With rev-vdW-DF2, we obtain for SrH2S4 [P21] a calculated energy gap of 1.7 eV.
With r2SCAN+rVV10, we obtain for Sr7Sn10As12 [C2/m] a ΔE_f of -0.8 eV per atom.
With DFT (r2SCAN), we obtain for Hf7RuO16 [P1] a density of 9.97 g/cc, a formation energy with respect to competing phases of 77 meV atom⁻¹ and a cohesive energy E_c of 7.41 eV per atom.
Calculations on Ni11AuSn4Te8 [P63/mmc] with DFT (LDA) yield a ΔE_f of -0.2 eV per atom.
Calculations on Ni2MnO3 [Fm-3m] with hybrid DFT (HSE06) (remark: the magnetic order is undecided) yield a maximum atomic magnetic moment μ_max of 4.23 μB, a volume magnetization μ_0M of 0.60 T and an energy by which FM order is favored over the best competing order of -61 meV per magnetic atom.
With DFT-PBEsol, we obtain for Ta6CN2 (10-10) [P-31m] a work function φ of 3.9 eV.
With DFT (r2SCAN), we obtain for Pd3AuS4 (121) [P42/m] (slab: large) an adsorption energy of OH calculated with the r²SCAN functional of -0.06 eV, an adsorption energy of OOH calculated with the r²SCAN functional of 3.17 eV and an adsorption energy of OH relative to that of OOH at the r²SCAN level of -3.23 eV.
With DD-r2SCANH with spin-orbit coupling, we obtain for (NH4)4KMgZn6In2F21 [C2] a calculated energy gap of 6.6 eV.
With vdW-DF-cx, we obtain for the (0001) surface of SiTe2 [P-3m1] an E_surf of 0.2 J m⁻².
With DFT (r2SCAN), we obtain for Ta3BeB5 [R32] a compression modulus of 297 GPa.
Calculations on RbNaTeO3 [P21/c] with r2SCAN+rVV10 yield a density of 4.40 g/cc, a formation energy with respect to competing phases of 32 meV atom⁻¹ and a cohesive energy E_c of 3.79 eV per atom.
With DFT (r2SCAN), we obtain for NaGdCd10O8S4 [P1] a formation energy with respect to competing phases of 142 meV atom⁻¹.
Calculations on NH4TlGe2Cl6 [Pc] with hybrid DFT (HSE06) yield a calculated direct gap E_g^dir of 3.66 eV.
With DFT (r2SCAN), we obtain for KMoO3(OH) [P212121] a volume per atom of 15 A^3/atom.
With DFT (r2SCAN), we obtain for NaLi17O9 [Imm2] a total magnetic moment per atom of 0.0 μB per atom.
With r2SCAN+rVV10, we obtain for Li2PbCd13Se16 [I-42m] a shear modulus G of 13 GPa and an elastic modulus of 36 GPa.
Calculations on MgBeSi2C3 [P63/mmc] with G0W0@r2SCAN yield a minimum vertical band gap from one-shot GW with spin-orbit coupling of 4.02 eV and a calculated minimum direct gap minus fundamental gap from G0W0 with spin-orbit coupling of 1.32 eV.
With DFT (r2SCAN), we obtain for Ga16BiAs15 [I-43m] a volume per atom of 23 A^3/atom.
With r2SCAN+rVV10, we obtain for PbGe2O6 [P-31m] a density of 7.73 g/cc, a formation energy with respect to competing phases of 5 meV atom⁻¹ and a cohesive energy E_c of 4.76 eV per atom.
With DFT (r2SCAN), we obtain for Y6AlGe2S14 [P3] a total magnetic moment per atom of 0.0 μB per atom.
Calculations on SrIn2Ta2O7 [I4/mmm] with r2SCAN+rVV10 yield a volume per atom of 17 A^3/atom.
Calculations on Ca5V4O15 [P1] with DFT (r2SCAN) yield a volume per atom of 12 A^3/atom.
With RPBE, we obtain for Y3IrTe2 (10-1) [C2/m] a ΔE_F (RPBE) of -1.89 eV.
Calculations on Sr10La2Cu3O6N6 [Immm] with DFT (r2SCAN) yield a density of 5.29 g/cc, a formation energy with respect to competing phases of 18 meV atom⁻¹, a cohesive energy E_c of 4.85 eV per atom and a DOS at the Fermi level of 0.24 per eV per atom.
With the study of doping limits (r2SCAN, against HSE06's band edges), we obtain for Mg3Ta4O12F2 [C2/c] an E_pin(p-type) − E_VBM of 2.07 eV and an n-type Fermi-level pinning position below the conduction band edge of 0.32 eV.
As measured, SiO2 (P3121) has a volume of 12.58 Å³/atom (diffraction). Calculations on SiO2 [I41/amd] with DFT (r2SCAN) yield a volume per atom of 20 A^3/atom.
Calculations on LaYPb6 [Fm-3m] with DFT (r2SCAN) yield a total magnetic moment per atom of 0.0 μB per atom.
Calculations on Mg2Sc7InTiTe14Se2 [R3m] with r2SCAN+rVV10 yield a density of 4.97 g/cc, a formation energy with respect to competing phases of 25 meV atom⁻¹ and a cohesive energy E_c of 4.24 eV per atom.
Calculations on α-NaAlO2 [R-3m] with DD-r2SCANH yield a DD-r2SCANH minimum direct gap minus fundamental gap of 0.00 eV.
Calculations on Al2Ti4N3 [P-3m1] with DFT (r2SCAN) yield a shear modulus G of 106 GPa and an elastic modulus of 266 GPa.
With DFT (LDA), we obtain for Pt4In3Ga [Pmm2] a ΔE_f of -0.5 eV per atom.
With r2SCAN+rVV10, we obtain for Cs3BiSe4 [P212121] a volume per atom of 40 A^3/atom.